First-principles data

| Formula | Space group | Case | Theory | Remark | Result | experimental value |
|---|---|---|---|---|---|---|
| TaNb2N3 | P-3m1, No. 164 | - | rSCAN | - | density of states within about 0.2 eV of the Fermi level 0.435 states/eV per atom | - |
| CrCoSeTe | P3m1, No. 156 | - | r2SCAN meta-GGA | doubtful: it includes the strain energy of another functional's geometry | formation energy -0.3 eV per atom | - |
| NaLiTe2 | P63/mmc, No. 194 | - | GGA-PBE | - | volume 29 Å³ per atom | - |
| Mn2TlS2 | I4/mmm, No. 139 | - | GGA-PBEsol | - | density 7.321 g/cm³; mean distance to the nearest neighbour 2.408 Å; lattice constant a 3.629 Å; lattice constant c 13.03 Å; mean distance from the Mn site to its 4 nearest neighbours 2.192 Å | - |
| CoAg3 | P-6m2, No. 187 | - | EAM (force field) | without LO-TO splitting | highest zone-center phonon frequency 228 cm⁻¹ | - |
| Ta2CN | P-6m2, No. 187 | +1.2% uniaxial deformation along [0001] | SCAN | - | density of states within about 0.2 eV of the Fermi level 0.479 states/eV per atom; mean Fermi velocity 4.142 10⁵ m/s; energy relative to the unstrained cell 3.820 meV/atom; uniaxial stress, positive in tension 9.256 GPa | - |
| L10 TiGa | - | -1.2% biaxial strain parallel to (001) | GGA-PBE | - | volume 16 Å³ per atom | - |
| Sr3HfTiO7 | I4mm, No. 107 | +1.5% uniaxial deformation along [001] | GGA-PBEsol | - | volume 14 Å³ per atom | - |
| cubic PbHfO3 | Pm-3m | - | revTPSS | - | volume 14 Å³ per atom | PbHfO3 (Pbam): volume 13.97 Å³/atom (diffraction) |
| TiSn2S3Se3 | P3m1, No. 156 | +2.4% biaxial strain parallel to (0001) | r²SCAN+rVV10 | doubtful | mean electron effective mass 0.44 electron masses | - |
| Ba2LaTi3O8 | P4/mmm, No. 123 | - | rSCAN | - | density of states within about 0.4 eV of the Fermi level 0.331 states/eV per atom | - |
| Sn2SSe | - | sheet | HSE06@PBE | - | ionization potential 4.4 eV | - |
| WRuSi4 | C2/m | - | DFT-LDA | - | density of states within about 0.2 eV of the Fermi level 0.336 states/eV per atom | - |
| alpha-Ti | P63/mmc | -2.4% biaxial strain in the (0001) plane | vdW-DF-C09 | without LO-TO splitting | highest zone-center phonon frequency 214 cm⁻¹ | - |
| GaAlO3 | Cm | +2.4% shear strain between [001] and [010] | GGA-PBE | - | mean electron effective mass 0.31 electron masses | - |
| h-boron nitride | - | -1.5% uniaxial deformation along [0001] | non-SCC DFTB+LJ (tight binding) | - | computed band gap 3.3 eV | unstrained BN (hexagonal, P63/mmc): band gap 5.95 eV |